DFT results

r²SCAN gives N_{S} (site 1 of 4) in HgMg4ZnS4Se2 [Cm] (1/8 substitution) an a-axis lattice constant of 21.33 Å, a b of 3.891 Å, a cell parameter along the c axis of 6.549 Å, an average of the 4 shortest interatomic distances from the doping site of 2.008 Å and a relative change in mean atomic volume of -4.756 %.

Experiment gives LaGaO3 (R-3c) a = 5.579, c = 13.54 Å (high-temperature, LaAlO3 type, high-temperature phase, hexagonal axes). Experiment gives LaGaO3 (perovskite, Pnma) a density of 7.208 g/cm³ (from unit-cell volume). PBEsol gives rhombohedral lanthanum gallate an a-axis lattice constant of 5.526 Å, a cell parameter along the c axis of 13.27 Å, a mass density of 7.283 g/cm^3, a mean NN distance of 2.060 Å and a shortest interatomic contact of 1.975 Å.

rev-vdW-DF2 gives W2S3Te [P3m1] an a-axis lattice constant of 3.256 Å and a cell parameter along the c axis of 12.82 Å.

PBEsol gives Si_{Al} (site 2 of 3) in ordered Ga0.5Al0.5N [Cm] (1/9 substitution) an a-axis lattice constant of 11.58 Å, a b of 3.149 Å, a cell parameter along the c axis of 7.481 Å, an average of the 4 shortest interatomic distances from the doping site of 1.785 Å and a relative change in mean atomic volume of 0.514 %.

PBE predicts that TiSiC2 [P3m1] has an a-axis lattice constant of 3.249 Å, a cell parameter along the c axis of 5.158 Å, a mass density of 3.521 g/cm^3, a mean NN distance of 1.926 Å and a mean Ti–neighbor distance (4 nearest neighbors) of 2.016 Å.

PBEsol gives C_{N} (next to 3 Sc and 3 Y) in YSc2In2N5 [R-3m] (C doping level: 6.67%) an a-axis lattice constant of 3.287 Å, a cell parameter along the c axis of 39.90 Å, an average of the 6 shortest interatomic distances from the doping site of 2.356 Å and a relative change in mean atomic volume of 0.729 %.

PBEsol predicts that ordered Mg0.75Cd0.25S [R3m] (-1.5% biaxial strain in the (111) plane) has an a-axis lattice constant of 7.929 Å and a cell parameter along the c axis of 9.987 Å.

PBE predicts that ordered Ta0.5Nb0.5C [P3m1] has an a-axis lattice constant of 3.055 Å and a cell parameter along the c axis of 5.756 Å.

PBEsol gives Ge substituting for In in InBi [P4/nmm] (12.5% Ge) an a-axis lattice constant of 4.912 Å, a cell parameter along the c axis of 4.779 Å, an average of the 12 shortest interatomic distances from the doping site of 3.411 Å and a relative change in mean atomic volume of -1.070 %.

PBE predicts that ordered Sc0.5In0.5N [C2/m] has an a-axis lattice constant of 10.80 Å, a b of 3.264 Å, a cell parameter along the c axis of 5.630 Å, a mass density of 6.364 g/cm^3, a mean NN distance of 2.276 Å and a β angle of the conventional unit cell of 99.22 degrees.

Experiment gives TiN (Fm-3m) a = 4.234 Å (rock salt (B1), powder, X-ray diffraction) and a density of 5.43 g/cm³ (theoretical density). PBE predicts that rocksalt titanium mononitride has an a-axis lattice constant of 4.249 Å, a mass density of 5.356 g/cm^3, a mean NN distance of 2.125 Å and a shortest interatomic contact of 2.125 Å.

PBEsol predicts that N_{O} (site 9 of 10) in Ta2NbVO10 [Pm] (N doping level: 5%) has an a-axis lattice constant of 3.878 Å, a b of 3.787 Å, a cell parameter along the c axis of 12.76 Å, an average of the 2 shortest interatomic distances from the doping site of 1.876 Å and a relative change in mean atomic volume of 0.173 %.

PBEsol gives PrCoMnSi2 [I-4m2] an a-axis lattice constant of 3.956 Å, a cell parameter along the c axis of 9.443 Å, a mass density of 6.987 g/cm^3, a mean NN distance of 2.429 Å and a shortest interatomic contact of 2.270 Å.

PBE gives Si_{P} (next to 3 Ag and 6 Ca) in Ca3Ag3P2Bi [P3] (1/6 substitution) an a-axis lattice constant of 7.346 Å, a cell parameter along the c axis of 4.340 Å, an average of the 9 shortest interatomic distances from the doping site of 2.930 Å and a relative change in mean atomic volume of 0.625 %.

PBE predicts that CsBaSb4 [Pm] has an a-axis lattice constant of 5.484 Å, a b of 4.316 Å and a cell parameter along the c axis of 10.60 Å.

PBE gives Co_{Si} (site 2 of 5) in CSi5 [P3m1] (1/20 substitution) an a-axis lattice constant of 3.492 Å, a cell parameter along the c axis of 9.267 Å, an average of the 4 shortest interatomic distances from the doping site of 2.173 Å and a relative change in mean atomic volume of -3.824 %.

r²SCAN predicts that TlAlPAs [P3m1] has an a-axis lattice constant of 4.106 Å, a cell parameter along the c axis of 6.844 Å, a mass density of 5.604 g/cm^3, a mean NN distance of 2.494 Å and a mean As–neighbor distance (4 nearest neighbors) of 2.579 Å.

LDA predicts that ordered In0.375Ga0.625As [Amm2] has an a-axis lattice constant of 4.081 Å, a b of 16.32 Å, a cell parameter along the c axis of 11.57 Å, a mass density of 5.569 g/cm^3, a mean NN distance of 2.473 Å and a mean Ga–neighbor distance (4 nearest neighbors) of 2.456 Å.

PBE predicts that In3NPAs [P3m1] has an a-axis lattice constant of 4.042 Å, a cell parameter along the c axis of 10.06 Å, a mass density of 5.417 g/cm^3, a mean NN distance of 2.397 Å and a shortest interatomic contact of 2.174 Å.

PBE predicts that Ni4FeRu3 [R-3m] has an a-axis lattice constant of 5.174 Å and a cell parameter along the c axis of 12.68 Å.

In experiments on Sr2VO4 (I4/mmm), a = 3.839, c = 12.548 Å (powder, 305 K, synchrotron XRD). PBEsol gives α-Sr2VO4 [I4/mmm] an a-axis lattice constant of 3.777 Å and a cell parameter along the c axis of 12.56 Å.

PBE+D3(BJ) predicts that Al_{Mo} in MoVS2Te2 [P-6m2] (1/4 substitution) has an a-axis lattice constant of 3.321 Å, a cell parameter along the c axis of 12.68 Å, an average of the 6 shortest interatomic distances from the doping site of 2.434 Å and a relative change in mean atomic volume of 0.639 %.

PBE+D3(BJ) gives InGaSSe [P-6m2] an a-axis lattice constant of 3.804 Å and a cell parameter along the c axis of 16.25 Å.

r2SCAN+D3(BJ) predicts that HfZrTa2Te8 [P2/m] has an a-axis lattice constant of 6.628 Å, a b of 3.825 Å and a cell parameter along the c axis of 13.58 Å.

r²SCAN predicts that W substituting for Nb in NbMoN2 [P-6m2] (1 in 8) has an a-axis lattice constant of 2.908 Å, a cell parameter along the c axis of 11.39 Å, an average of the 6 shortest interatomic distances from the doping site of 2.178 Å and a relative change in mean atomic volume of -0.444 %.

PBEsol gives Nb_{Sb} in costibite cobalt antimony sulfide (1/8 substitution) an a-axis lattice constant of 3.593 Å, a b of 4.754 Å, a cell parameter along the c axis of 5.741 Å, an average of the 4 shortest interatomic distances from the doping site of 2.383 Å and a relative change in mean atomic volume of -0.558 %.

rev-vdW-DF2 gives SnPtS2Te2 [P2/m] (remark: doubtful) an a-axis lattice constant of 5.703 Å.

Measurements on HgAs2O6 (P-31m) find a = 4.85, c = 4.985 Å (293 K, diffraction). PBE gives HgAs2O6 [P-31m] an a-axis lattice constant of 4.959 Å, a cell parameter along the c axis of 5.115 Å, a mass density of 6.805 g/cm^3, a mean NN distance of 1.932 Å and a shortest interatomic contact of 1.872 Å.

rev-vdW-DF2 predicts that TaSTe [P-6m2] has an a-axis lattice constant of 3.419 Å and a cell parameter along the c axis of 13.31 Å.

PBE predicts that LiNiP [P4/nmm] has an a-axis lattice constant of 3.725 Å, a cell parameter along the c axis of 5.834 Å, a mass density of 3.962 g/cm^3, a mean NN distance of 2.368 Å and a shortest interatomic contact of 2.264 Å.

PBEsol predicts that Se_{Cl} in a sheet of aluminium chloride (AlCl3) (+1% in-plane biaxial strain, 16.7% Se doping) has an a-axis lattice constant of 5.987 Å, a distance between the outermost atomic planes of 2.903 Å, an average of the 2 shortest interatomic distances from the doping site of 2.473 Å and a relative variation of the area per atom of 0.000 %.

PBEsol predicts that ordered Ge0.75Si0.25 [Cm] has an a-axis lattice constant of 13.17 Å, a b of 3.982 Å and a cell parameter along the c axis of 11.22 Å.